Calculated properties

Crystal & Symmetry & System & Method & Computed band gap [eV] & expt. \\
\hline
Mg$_{3}$AgCu$_{2}$ & #123 & - & DFT-HSE06 & 0.0 & - \\
Cs$_{2}$YbCl$_{4}$ & #139 & pressure: 1.5 GPa & DFT-HSE06 & 2.9 & - \\
Co4Ti3Al & Im-3m & - & DFT-r2SCAN & 0.0 & - \\
AlGaN$_{2}$ & #160 & +1.6% biaxial strain parallel to (0001) & DFT-HSE06 & 3.8 & - \\
Sn4STe3 & R-3m & +1% uniaxial strain along [11-20] & DFT-HSE06 & 0.0 & - \\
rock salt AlN & - & (110) biaxial strain, ε$_{∥}$ = -3%, ε$_{⊥}$ = 0 & r2SCAN+rVV10 & 5.1 & unstrained AlN (P63mc): band gap = 6.3 eV (direct) \\
Sr2In2PAs & P-6m2 & on the lattice of Sr2Au2PAs & HSE12+SOC & 0.0 & - \\
Li$_{2}$O & #136 & +3% biaxial strain parallel to (001) & WC & 3.0 & unstrained Li2O (Fm-3m): band gap = 8.0 eV \\
2H-MoTe$_{2}$ & - & -1.5% uniaxial strain parallel to [1$\bar{1}$00] & rVV10 & 0.7 & unstrained MoTe2 (P63/mmc): band gap = 1.0 eV (indirect, bulk) \\
cubic BN & - & -1% uniaxial strain parallel to [001] & ωB97X & 11.0 & unstrained BN (cubic, F-43m): band gap = 6.4 eV \\
RbCdBiI$_{6}$ & #149 & pressure: 4.5 GPa & DD-PBE0 & 3.7 & - \\
V$_{2}$Ni$_{2}$PtPd & #25 & - & WC & 0.0 & - \\
InGaSSe & Cm & -2.25% biaxial strain in the (001) plane, other dimensions held & HSE06+D3(BJ) & 2.1 & - \\
Mg2CdZn3O6 & P3m1 & +0.8% biaxial strain in the (10-10) plane & MS1 & 1.6 & - \\
Ba$_{2}$CuNiO$_{4}$ & #12 & (001) biaxial strain, ε$_{∥}$ = -3%, ε$_{⊥}$ = 0 & evGW0@r2SCAN & 2.1 & - \\
MoC & #63 & - & optB88-vdW & 0.0 & MoC (NaCl type, Fm-3m): band gap = 0 eV (a metal, no gap) \\
NbSbP2O10 & P4mm & - & HISS+SOC & 4.4 & - \\
Ba$_{2}$PbF$_{6}$ & #71 & -0.8% biaxial strain parallel to (010) & LDA (VWN) & 4.8 & - \\
NbVAu$_{2}$ & #123 & +1.5% biaxial strain parallel to (110) & DFT-PBEsol & 0.0 & - \\
Rb$_{2}$PdF$_{6}$ & #164 & - & DD-r2SCANH & 7.4 & - \\
AuCuSb & #216 & - & DFT-r2SCAN & 0.0 & - \\
3R-CuInO$_{2}$ & - & -0.75% uniaxial strain parallel to [11$\bar{2}$0] & AM05 & 0.4 & - \\
KBiSe$_{2}$ & #160 & pressure: 3 GPa & DFT-r2SCAN & 1.5 & KBiSe2 (R-3m) at ambient pressure: band gap = 1.09 eV (powder, diffuse reflectance) \\
Li$_{2}$Zn$_{2}$PSb & #160 & - & DFT-r2SCAN & 0.5 & - \\